1. LuSbO4 (space group I41/a): MACE-MPA-0 (machine-learned potential) volume 12.3 Å³ per atom
2. ordered Si0.5Ge0.5 (space group P-4m2), (100)-plane biaxial strain: +1%: PET-OMat-S (machine-learned potential) volume 22.3 Å³ per atom
3. LiLa2RuO6 (space group C2/m), -1.2% biaxial strain in the (001) plane: DFT-HSE06 volume 11.9 Å³ per atom; vs expt.: unstrained LiLa2RuO6 (P21/c): volume 12.20 Å³/atom (diffraction)
4. Pb3HgTe4 (space group R-3m): DFT-PBEsol volume 31.7 Å³ per atom
5. Y2AlSi (space group Amm2): optB86b-vdW volume 23.1 Å³ per atom
6. Cd6S5Te (space group R3), under uniaxial strain of +1% in the [1-100] direction: DFT-PBEsol volume 26.2 Å³ per atom
7. SrWO4 (space group P2/c), +1.5% uniaxial strain along [001]: MACE-MPA-0+D3(BJ) (machine-learned potential) volume 14.4 Å³ per atom
8. alpha-quartz germania (space group P3121), under uniaxial strain of -1% in the [0001] direction: DFT-HSE06 volume 14.0 Å³ per atom; vs expt.: unstrained GeO2 (P3221): volume 13.53 Å³/atom (diffraction)